DFT results

rock-salt LaS (Fm-3m), -1% biaxial strain in the (001) plane by PET-OMAD-S (machine-learned potential) -> strain-induced change in total energy 3.578 meV/atom, average in-plane stress (tensile positive) -2.178 GPa
TiSiC2 (No. 156) by PBEsol -> directional harmonic mean hole mass ⟨1/m_h*⟩⁻¹ 0.324 m₀, Hill-averaged shear modulus G_H 77.87 GPa, Young's modulus (Voigt–Reuss–Hill average) 204.1 GPa, C11 347.9 GPa, C12 133.0 GPa
ordered In0.5Ga0.5P (No. 156), uniaxial [0001] strain of +1.2% by GFN1-xTB (tight binding) -> mean atomic volume 24.3 Å³/atom
B2AsSb (No. 115), under an applied pressure of 8 GPa by PBEsol (remark: without LO-TO splitting) -> highest phonon wavenumber at q = 0 (without LO–TO splitting) 718 cm-1
fluorite CdF2 (Fm-3m), at 3 GPa by PBE0@PBE -> calculated minimum direct energy gap 6.508 eV [measured: CdF2 (Fm-3m) at ambient pressure: smallest direct gap = 8.4 eV]
dhcp La (No. 194) by PBEsol -> C33 63.03 GPa, C44 15.45 GPa, isotropic Poisson ratio (VRH) 0.221, speed of sound (longitudinal, polycrystalline) 2.794 km/s, S-wave velocity of the polycrystalline material 1.672 km/s, elastic Debye temperature θ_D 169.4 K [measured: Poisson's ratio = 0.288 (derived from other measured elastic data), longitudinal speed of sound = 2770 m/s (α), transverse speed of sound = 1540 m/s (α), Debye temperature = 142 K (low-temperature value)]
A15 Mo3Al (No. 223), under an applied pressure of 3 GPa by AM05 -> electronic density of states near the Fermi level (within about 0.2 eV) 0.415 states/eV per atom
perovskite-type YRh3B (No. 221) by PBE -> electronic density of states near the Fermi level (within about 0.2 eV) 0.736 states/eV per atom
hcp Cd (No. 194), under an applied pressure of 2 GPa by PBE+D4 (remark: without LO-TO splitting) -> highest phonon wavenumber at q = 0 (without LO–TO splitting) 130 cm-1
3R-AgInO2, +3.6% biaxial (0001) strain at constant perpendicular cell length by AM05 -> strain-induced change in total energy 25.47 meV/atom, average in-plane stress (tensile positive) 6.897 GPa
CdZnS2 (P-4m2) by GLLB-SC -> calculated VBM–CBM gap 2.81 eV
hexagonal La2O2S (No. 164), (0001) plane strained biaxially by +1.6% by r2SCAN -> calculated minimum direct energy gap 3.668 eV
WNbCSi (No. 25) by PBEsol -> electronic density of states near the Fermi level (within about 0.2 eV) 0.442 states/eV per atom, average v_F 4.132 10⁵ m/s, polarization-averaged intraband plasma energy 4.336 eV, (ρλ)_avg over directions 13.60 10⁻¹⁶ Ω m²
SrAlSiH (No. 156) by PBEsol on HSE06 bands + spin-orbit coupling (remark: doubtful: the k-mesh, or the interpolation on it, may be too coarse) -> electron mobility averaged over all directions at 300 K 150.3 cm²/Vs, in-plane (basal) electron mobility at 300 K 207.4 cm²/Vs, electron mobility along the c axis at 300 K 36.10 cm²/Vs
ScGaN2 (Cm) by PET-OMAD-S (machine-learned potential) -> mean atomic volume 12.3 Å³/atom
Co-Ti compound CoTi2 (No. 225) by PBEsol (remark: without LO-TO splitting) -> highest phonon wavenumber at q = 0 (without LO–TO splitting) 275 cm-1